{"compound": "monoclinic AlGe3N5", "space_group": "C2/m, monoclinic", "method": "DFT-r2SCAN", "volume per atom [Å^3/atom]": 11.9}
{"compound": "Mg11V5O16", "space_group": "Pm", "method": "r²SCAN+U", "remark": "the magnetic order is undecided", "maximum magnetic moment on an individual atom [μ_B]": 2.21, "spontaneous magnetization [T]": 0.00, "E(lowest non-FM order) − E(FM) [meV per magnetic atom]": -190}
{"compound": "tetragonal Fe9Pd9Pt8", "space_group": "P4/m, tetragonal", "method": "DFT-r2SCAN", "volume per atom [Å^3/atom]": 14.2}
{"compound": "trigonal Cu2CrNb2S6", "space_group": "P-3m1, trigonal", "method": "r²SCAN+rVV10", "formation energy [eV atom⁻¹]": -0.93}
{"compound": "monoclinic Ni3VO4(AsO4)", "space_group": "C2/m, monoclinic", "method": "r²SCAN+U", "calculated smallest direct gap [eV]": 2.91}
{"compound": "monoclinic BiNi3O6", "space_group": "Pc, monoclinic", "method": "r²SCAN+U+rVV10", "formation energy [eV atom⁻¹]": -1.06}
{"compound": "tetragonal KAgF4", "space_group": "I4/mcm, tetragonal", "observed": "volume = 16.17 Å³/atom (diffraction)", "method": "DFT-r2SCAN", "volume per atom [Å^3/atom]": 16.4}
{"compound": "Ge3MoN3", "space_group": "P-1", "method": "DFT-r2SCAN", "formation energy [eV atom⁻¹]": -0.20}
{"compound": "orthorhombic BaFeN", "space_group": "Cmcm, orthorhombic", "method": "DFT-r2SCAN", "maximum magnetic moment on an individual atom [μ_B]": 2.40, "spontaneous magnetization [T]": 0.00, "E(lowest non-FM order) − E(FM) [meV per magnetic atom]": -91}
{"compound": "monoclinic ZnIr2S5", "space_group": "P21/m, monoclinic", "method": "r²SCAN+rVV10", "magnetic moment per atom [Bohr magnetons per atom]": 0.00}
{"compound": "tetragonal LaNdAcMnPO3Te", "space_group": "P4/nmm, tetragonal", "method": "DFT-HSE06", "crystal density [g/cm^3]": 6.81, "energy above the convex hull of competing phases [meV per atom]": 7}
{"compound": "orthorhombic La2Mo2Te5", "space_group": "Pmma, orthorhombic", "method": "r²SCAN+rVV10", "formation energy [eV atom⁻¹]": -1.06}
{"compound": "orthorhombic Ti2GeWN6", "space_group": "Pna21, orthorhombic", "method": "DFT-r2SCAN", "volume per atom [Å^3/atom]": 10.9}
{"compound": "orthorhombic LiTaCo2B8", "space_group": "Amm2, orthorhombic", "method": "DFT-r2SCAN", "magnetic moment per atom [Bohr magnetons per atom]": 0.00}
{"compound": "orthorhombic Ag2InAlO4", "space_group": "Pbcm, orthorhombic", "method": "DFT-r2SCAN", "calculated smallest direct gap [eV]": 1.30}
{"compound": "LiGaS2", "space_group": "I-42d", "observed": "LiGaS2 (orthorhombic Pna21): band gap = 4.15 eV (single crystal, optical absorption)", "method": "r²SCANh", "calculated Eg [eV]": 4.30}
{"compound": "tetragonal Li2HgSiTe4", "space_group": "I-4, tetragonal", "method": "G0W0 with spin-orbit coupling", "calculated Eg [eV]": 2.52}
{"compound": "orthorhombic Sr2Fe2Rh3B4", "space_group": "Fmmm, orthorhombic", "system": "double counting: fixed, bands: r2scan, kelvin: 600", "method": "r²SCAN+DMFT at 600 K with a fixed double counting, paramagnetic", "band gap of the paramagnetic state from DMFT [eV]": 0.0, "DMFT mass enhancement": 1.34, "DMFT Sommerfeld coefficient Cel/T per formula unit [mJ/(mol K²)]": 16.8, "largest long-lived local moment along one axis in paramagnetic DMFT [μ_B]": 0.35, "maximum DMFT instantaneous local moment √⟨m_z²⟩ [μ_B]": 1.71}
{"compound": "Hf4O5H6", "space_group": "P21/m", "method": "DFT-r2SCAN", "volume per atom [Å^3/atom]": 8.6}
{"compound": "TiTa7Fe4Ir6Sn8", "space_group": "P-4m2", "method": "DFT-PBEsol", "magnetic moment per atom [Bohr magnetons per atom]": 0.00}
{"compound": "cubic Ba2GeO3", "space_group": "P213, cubic", "method": "DFT-r2SCAN", "volume per atom [Å^3/atom]": 22.2}
{"compound": "tetragonal MnPd2F6", "space_group": "P42/mnm, tetragonal", "method": "r²SCAN+U", "maximum magnetic moment on an individual atom [μ_B]": 4.19, "spontaneous magnetization [T]": 0.00, "E(lowest non-FM order) − E(FM) [meV per magnetic atom]": -93}
{"compound": "tetragonal VMn4H5", "space_group": "I4/m, tetragonal", "system": "(310) facet", "method": "DFT-r2SCAN", "workfunction [eV]": 4.02}
{"compound": "hexagonal K3OsNb2O9", "space_group": "P63/mmc, hexagonal", "method": "DFT-HSE06", "calculated smallest direct gap [eV]": 1.91}